Calculations on Ta2Te3 in C2/m with r²SCAN+rVV10 yield a magnetic moment of 0.0 μ_B/atom.

Calculations on tetragonal SrAl3Si in I4mm, #107 with DFT (r2SCAN) yield a magnetic moment of 0.0 μ_B/atom.

With r²SCAN+rVV10, we obtain for orthorhombic In2AlN3 in Cmc2_1, #36 a magnetic moment of 0.0 μ_B/atom.

Calculations on rhombohedral Mn3CoSi4 in R3, #146 with DFT (r2SCAN) yield a magnetic moment of 0.8 μ_B/atom.

With DFT (r2SCAN), we obtain for cubic TiNb3C4 in Pm-3m, #221 a magnetic moment of 0.0 μ_B/atom.

Calculations on tetragonal V5Se4 in I4/m, #87 with DFT (PBEsol) yield a magnetic moment of 0.0 μ_B/atom.

Calculations on hexagonal Hf2ZnN in P6_3/mmc, #194 with DFT (r2SCAN) yield a magnetic moment of 0.0 μ_B/atom.

With DFT (r2SCAN), we obtain for monoclinic Ba2Cu2O3 in C2/m, #12 a magnetic moment of 0.0 μ_B/atom.

With DFT (r2SCAN), we obtain for orthorhombic NbWNi6 in Pmm2, #25 a magnetic moment of 0.0 μ_B/atom.

With DFT (r2SCAN), we obtain for TiSi2O6 in C2/c a magnetic moment of 0.0 μ_B/atom.

With DFT (r2SCAN), we obtain for tetragonal silicon(IV) sulfide a magnetic moment of 0.0 μ_B/atom.

Calculations on orthorhombic Hf4C3O in Cmmm, #65 with DFT (r2SCAN) yield a magnetic moment of 0.0 μ_B/atom.

With DFT (r2SCAN), we obtain for rhombohedral Mg3MoO6 in R3, #146 a magnetic moment of 0.0 μ_B/atom.

Calculations on tetragonal Ag2GaAlTe4 in I-4, #82 with DFT (r2SCAN) yield a magnetic moment of 0.0 μ_B/atom.

Calculations on triclinic Cs2GeO2Se in P-1, #2 with r²SCAN+rVV10 yield a magnetic moment of 0.0 μ_B/atom.

With DFT (r2SCAN), we obtain for triclinic ScTi9N9 in P-1, #2 a magnetic moment of 0.0 μ_B/atom.

Calculations on monoclinic Mo2AsP3 in Cm, #8 with DFT (r2SCAN) yield a magnetic moment of 0.0 μ_B/atom.

With DFT (r2SCAN), we obtain for NiCuAl in P3m1 a magnetic moment of 0.0 μ_B/atom.

With DFT (r2SCAN), we obtain for tetragonal lead bismuth niobate a magnetic moment of 0.0 μ_B/atom.

Calculations on orthorhombic Sc6Co2Si in Immm, #71 with DFT (r2SCAN) yield a magnetic moment of 0.0 μ_B/atom.

With DFT (r2SCAN), we obtain for tetragonal iron monogermanide in P4/mmm, #123 a magnetic moment of 0.0 μ_B/atom. Experimentally, FeGe (cubic B20, P213) has a saturation moment per atom of 0.5 μB.

Calculations on CuCdGaS3 in Cm with DFT (r2SCAN) yield a magnetic moment of 0.0 μ_B/atom.

Calculations on trigonal AlSiCN in P3m1, #156 with DFT (r2SCAN) yield a magnetic moment of 0.0 μ_B/atom.

Calculations on orthorhombic In5P3S3 in Pmm2, #25 with r²SCAN+rVV10 yield a magnetic moment of 0.0 μ_B/atom.